Simulation summary

HSEsol+SOC predicts that Al4Ga2N5P in No. 156 (biaxially strained by +1.5% in the (11-20) plane) has a density of states N(E) averaged over approximately EF ± 0.4 eV of 0.035 states/eV per atom, a strain-induced change in total energy of 5.683 meV/atom and a mean in-plane stress σ∥ (positive = tensile) of 5.262 GPa.
r2SCAN gives Al3RuMo2 in No. 194 a density of states N(E) averaged over approximately EF ± 0.4 eV of 0.519 states/eV per atom.
HLE17 predicts that Ca5NbO6 in C2/m (+2.4% uniaxial strain along [100]) has a density of states N(E) averaged over approximately EF ± 0.4 eV of 0.553 states/eV per atom.
PBEsol predicts that ordered MgMnSi0.5Ge0.5 in No. 74 (remark: not the ground state) has a density of states N(E) averaged over approximately EF ± 0.4 eV of 0.544 states/eV per atom, a spin polarisation near the Fermi level of -10.14 %, a G_Hill of 54.44 GPa, an isotropic Young's modulus in the Voigt–Reuss–Hill (VRH) scheme of 137.4 GPa, a highest phonon frequency at q = 0 for the cell used in the calculation of 372.6 1/cm and a maximum local spin moment of 1.890 μ_B.
SCAN predicts that Mg4Sc3Ag in Im-3m has a density of states N(E) averaged over approximately EF ± 0.4 eV of 0.827 states/eV per atom.
PBEsol gives Al2Pt2NiCa in No. 65 a density of states N(E) averaged over approximately EF ± 0.4 eV of 0.355 states/eV per atom, a G_Hill of 77.62 GPa, an isotropic Young's modulus in the Voigt–Reuss–Hill (VRH) scheme of 196.0 GPa, a highest phonon frequency at q = 0 for the cell used in the calculation of 388.1 1/cm, a mixing enthalpy with respect to P6/mmm CaNi3Al2 and P6/mmm CaPt3Al2 of -38.62 meV/atom and a Poisson's ratio νH in the Hill approximation of 0.262.
LDA predicts that Sn3WSSe7 in Pm has a density of states N(E) averaged over approximately EF ± 0.4 eV of 0.341 states/eV per atom.
LAK predicts that La6As2SbP3 in No. 12 has a density of states N(E) averaged over approximately EF ± 0.4 eV of 0.081 states/eV per atom.
HSE06 predicts that Ta2Nb2V2AsP5 in Cm has a density of states N(E) averaged over approximately EF ± 0.4 eV of 0.212 states/eV per atom.
optB88-vdW gives Mg3CdIn2Bi2 in Fmmm a density of states N(E) averaged over approximately EF ± 0.4 eV of 0.389 states/eV per atom.
HSE06 gives NbTi4S5Se5 in No. 156 a density of states N(E) averaged over approximately EF ± 0.4 eV of 0.254 states/eV per atom.
r2SCAN+SOC gives ZrTa2Rh9 in P-3m1 (+2% uniaxial strain along [11-20], other dimensions held) a density of states N(E) averaged over approximately EF ± 0.4 eV of 0.662 states/eV per atom.
HSEsol predicts that Zn6AuPdIr4 in No. 139 has a density of states N(E) averaged over approximately EF ± 0.4 eV of 0.275 states/eV per atom.
r2SCAN+rVV10 gives ordered Ta0.5Nb0.5B2 in No. 51 (2/2 superlattice) a density of states N(E) averaged over approximately EF ± 0.4 eV of 0.307 states/eV per atom.
PBEsol predicts that FrPtH2 in Cmcm has a density of states N(E) averaged over approximately EF ± 0.4 eV of 0.143 states/eV per atom, a G_Hill of 7.21 GPa, an isotropic Young's modulus in the Voigt–Reuss–Hill (VRH) scheme of 19.31 GPa, a highest phonon frequency at q = 0 for the cell used in the calculation of 1613 1/cm, a Poisson's ratio νH in the Hill approximation of 0.338 and an isotropic aggregate VP of 1.952 km/s.
MS-B86bl predicts that TiTaNbC3 in P-3m1 has a density of states N(E) averaged over approximately EF ± 0.4 eV of 0.309 states/eV per atom.
LDA predicts that L10 PdCo has a density of states N(E) averaged over approximately EF ± 0.4 eV of 1.317 states/eV per atom, a spin polarisation near the Fermi level of -73.25 % and a maximum local spin moment of 1.864 μ_B. In the lab, Co0.5Pd0.5 (alloy, Fm-3m) shows an ordered moment of 1.97 μB (for Co, magnetic diffuse neutron scattering).
HSE06 predicts that HgCu3Ti4 in No. 139 (remark: doubtful: the cells may be in different spin or electronic states, so their differences needn't come from the stated change) has a density of states N(E) averaged over approximately EF ± 0.4 eV of 0.882 states/eV per atom and a mixing enthalpy with respect to P4/mmm TiHg and P4/mmm TiCu of 60.12 meV/atom.
HSE06 predicts that Sr2Zn4AlInSi2 in C2 has a density of states N(E) averaged over approximately EF ± 0.4 eV of 0.193 states/eV per atom, a highest phonon frequency at q = 0 for the cell used in the calculation of 330.9 1/cm and a mixing enthalpy with respect to Imm2 SrZn2AlSi and Imm2 SrZn2InSi of 0.584 meV/atom.
LDA predicts that MgCa2Sr2Ba in No. 119 has a density of states N(E) averaged over approximately EF ± 0.4 eV of 1.359 states/eV per atom.
WC gives Cu2CaO3 in No. 59 a density of states N(E) averaged over approximately EF ± 0.4 eV of 0.285 states/eV per atom.
LDA gives In3Al5P6Sb2 in R3m a density of states N(E) averaged over approximately EF ± 0.4 eV of 0.093 states/eV per atom.
r2SCAN+SOC gives ScGe in No. 11 a density of states N(E) averaged over approximately EF ± 0.4 eV of 0.476 states/eV per atom.
AM05 predicts that Ir4Mn in No. 87 (remark: not the ground state) has a density of states N(E) averaged over approximately EF ± 0.4 eV of 0.999 states/eV per atom, a spin polarisation near the Fermi level of 19.23 % and a maximum local spin moment of 2.785 μ_B.